C7H5KO5S (P-1): calculated and measured properties

Volume
- lab: 11.54 Å³/atom (293 K, diffraction)
- calculated, r2SCAN+rVV10: 10.91 Å³/atom